Simulation summary

1. SnCoMn₂ in F4̄3m, under 20 GPa pressure: PBEsol V/N 11.9 Å³/atom
2. In₂CuCe in Cmcm: PBEsol V/N 21.6 Å³/atom
3. Ti2InN in P63/mmc, -1.6% uniaxial strain along [1-100]: PET-OMAD-S (machine-learned potential) V/N 13.9 Å³/atom
4. CoFe₆Si in P4/mmm, +0.5% equibiaxial strain in (110): SevenNet-0 (machine-learned potential) V/N 11.3 Å³/atom
5. Ga₃In₂P₄Sb in R3m, [112̄0] axis strained uniaxially by -4.5%: BEEF-vdW V/N 24.6 Å³/atom
6. MoNb₂Ge₂ in P4/mbm: rMS-RPBEl V/N 16.1 Å³/atom
7. Al₄CuAg in C2/m: r2SCAN V/N 15.4 Å³/atom
8. Sn₅STe₄ in Imm2, +3% equibiaxial strain in (100): PBEsol V/N 31.3 Å³/atom
9. HfSrBaS₄ in Cmmm, +1% equibiaxial strain in (001): PET-MAD-S 1.6 (machine-learned potential) V/N 27.0 Å³/atom
10. FeNaCs₂Br₆ in Fm3̄m: PBEsol (remark: not the ground state) V/N 31.7 Å³/atom
11. manganese monoboride in Cmcm, +2% equibiaxial strain in (001): r2SCAN (remark: doubtful) V/N 8.6 Å³/atom [measured: unstrained MnB (Pnma): volume 8.59 Å³/atom (300 K, diffraction)]
12. PdPt2NiGe2 in P3m1: r2SCAN V/N 15.1 Å³/atom
13. Ni₉Co₂As in P4/mmm, -1.6% equibiaxial strain in (001): PBEsol V/N 10.5 Å³/atom
14. Ir₂Nb in Fd3̄m: LDA V/N 15.7 Å³/atom
15. AlBiTe in Cmc21: r2SCAN V/N 33.8 Å³/atom
16. NiCoNb₂Si₄ in Pm: PBEsol V/N 12.9 Å³/atom
17. IrAl2 in Fm-3m, +2% uniaxial strain along [111]: PBEsol V/N 16.8 Å³/atom
18. Ba2CoOsO6 in P4/mmm, P4/mmm order with 67% unlike pairs: PET-OMat-S (machine-learned potential) V/N 13.8 Å³/atom
19. silver(I) dicyanamide in Pnma, under 8 GPa pressure: HSE06 V/N 11.9 Å³/atom [measured: AgC2N3 (Pnma) at ambient pressure: volume 14.53 Å³/atom (diffraction)]
20. BaSrCo2Rh4In8 in P2/m: r2SCAN V/N 21.6 Å³/atom
21. K₅H₄F in R3̄m: vdW-DF3-opt2 V/N 21.2 Å³/atom
22. TiCo2Ge in Fm-3m: r2SCAN V/N 12.2 Å³/atom
23. epsilon-iron monosilicide: MACE-MPA-0 (machine-learned potential) V/N 10.7 Å³/atom
24. dibismuth tritelluride in P3̄m1, -1% equibiaxial strain in (0001): r2SCAN+D3(BJ) V/N 35.2 Å³/atom [measured: unstrained Bi2Te3 (R-3m): volume 33.95 Å³/atom (diffraction)]